{"formula": "fluorite-type lead(IV) oxide", "xc": "r²SCAN", "formation energy per atom [eV per atom]": -0.84, "measured": "PbO2 (PbO2-I, P42/mnm): formation enthalpy -274.5 kJ/mol, or -0.9483 eV/atom (powder, 298 K, reaction calorimetry)"}
{"formula": "RhNbO4", "sg": "I41md, No. 109", "xc": "r²SCAN", "B_0 [GPa]": 240}